DFT results

When a 2D form of carbon (isotropic in-plane strain of +1.5%) is calculated with DFT-PBE, the calculated energy gap is 0.0 eV. When SnSb (alloy, R-3m) is measured, the band gap is 0 eV (metallic, no gap). When rock-salt tin antimonide is calculated with LAK, the calculated energy gap is 0.0 eV. When In2AlPAs2 (Imm2) (+1.5% shear strain between [010] and [001]) is calculated with HSE06@PBE, the calculated energy gap is 1.3 eV. When monoclinic GeZrO4 (#7) (keeping the HfZrO4 lattice) is calculated with DFT-PBEsol, the calculated energy gap is 2.7 eV. As measured, unstrained Ag (Fm-3m) has a band gap of 0 eV (a metal, no gap). We ran DFT-r2SCAN on 2H-elemental silver (biaxial ε_∥ = -3%, (0001) plane) and found that its calculated energy gap is 0.0 eV. We ran DFT-PBE on ZrSi2N4 (Pm) (+2% uniaxial strain along [100], other dimensions held) and found that its calculated energy gap is 2.1 eV. As measured, GeS0.25Se0.75 (alloy, Pnma) has a band gap of 1.27 eV (nanostructure, diffuse reflectance). When Ge4SSe3 (Pm) (+1% uniaxial strain along [010], other dimensions held) is calculated with rev-vdW-DF2, the calculated energy gap is 0.8 eV. We ran DFT-HSE06 on tetragonal Pb2TiSnO6 (#107) and found that its calculated energy gap is 3.6 eV. When a sheet of Mo2SeTe3 is calculated with rSCAN, the calculated energy gap is 0.0 eV. When tetragonal Sr2ZrPbO6 (#123) (keeping the Ba2ZrPbO6 lattice) is calculated with HSE06@PBE, the calculated energy gap is 3.3 eV. When orthorhombic PdAuSn8 (#21) (biaxial ε_∥ = -2.25%, (001) plane) is calculated with DFT-PBEsol, the calculated energy gap is 0.0 eV. We ran DFT-PBE on trigonal Ga3AlN3P (#156) and found that its calculated energy gap is 0.0 eV. Experimentally, unstrained InF3 (R-3c) has a band gap of 8.2 eV. When InF3 (Pm-3m) (on the lattice of ScF3) is calculated with GW (G₀W₀@PBE), the calculated energy gap is 8.4 eV. When rhombohedral NaLiNb2O6 (#146) is calculated with WC, the calculated energy gap is 4.0 eV. When trigonal In2AlN3 (#156) is calculated with HSE06@PBE, the calculated energy gap is 1.3 eV. In the lab, KTa0.5Nb0.5O3 (alloy) at ambient pressure shows a band gap of 3.6 eV. When tetragonal K2TaNbO6 (#123) (at p = 10 GPa) is calculated with HSE06@PBE, the calculated energy gap is 3.6 eV. In experiments on unstrained MgSiN2 (Pna21), the band gap is 5.6 eV (X-ray emission and absorption). We ran PBE+D3(BJ) on orthorhombic magnesium silicon nitride (#33) (ε_[010] = +1.2%, uniaxial) and found that its calculated energy gap is 4.2 eV. When tetragonal KMgSb (#129) (keeping the KMgBi lattice) is calculated with DFT-HSE06, the calculated energy gap is 1.9 eV. We ran GW (G₀W₀@PBE) on antifluorite dicalcium germanide and found that its calculated energy gap is 1.1 eV. When triclinic Al2SnO5 (#2) (biaxial ε_∥ = -1.6%, (001) plane) is calculated with DFT-PBE, the calculated energy gap is 2.4 eV. We ran AM05 on delta-WN (P-6m2) (-1.6% uniaxial strain along [1-100]) and found that its calculated energy gap is 0.0 eV. In the lab, unstrained TaTe2 (C2/m) shows a band gap of 0 eV (metallic, no gap). We ran PBE+D3(BJ) on 1T'-tantalum ditelluride (ε_[100] = -1.5%, uniaxial) and found that its calculated energy gap is 0.0 eV. When rhombohedral MgCdSSe (#160) (keeping the MgPbSSe lattice) is calculated with HSE06@PBE, the calculated energy gap is 1.4 eV. When a 2D form of antimony sulfide (isotropic in-plane strain of -2%) is calculated with DFT-HSE06, the calculated energy gap is 2.0 eV. In experiments on CdZn3O4 (alloy, P63mc), the band gap is 2.46 eV (film, near-band-edge luminescence). When monoclinic CdZn3O4 (#8) (ε_[100] = +2%, uniaxial) is calculated with HSE06@PBE, the calculated energy gap is 1.8 eV. When CdHgSSe (R3m) is calculated with DFT-HSE06, the calculated energy gap is 0.5 eV. We ran HSE06@PBE on trigonal Mg4GeHfO8 (#156) and found that its calculated energy gap is 5.1 eV. When rhombohedral Mg2LaTaO6 (#148) is calculated with HSE06@PBE, the calculated energy gap is 6.1 eV. We ran DFT-PBEsol on tetragonal La2Sc2SnSi (#107) (+1% (001) biaxial strain, out-of-plane dimension fixed) and found that its calculated energy gap is 0.0 eV. We ran PBE0@PBE on orthorhombic Mg3B2O6 (#58) (biaxial ε_∥ = -4.5%, (010) plane) and found that its calculated energy gap is 8.2 eV. When orthorhombic NiPdGeSi (#31) is calculated with PW91, the calculated energy gap is 0.0 eV. When orthorhombic aluminium niobate (#65) is calculated with GW (G₀W₀@PBE), the calculated energy gap is 3.0 eV.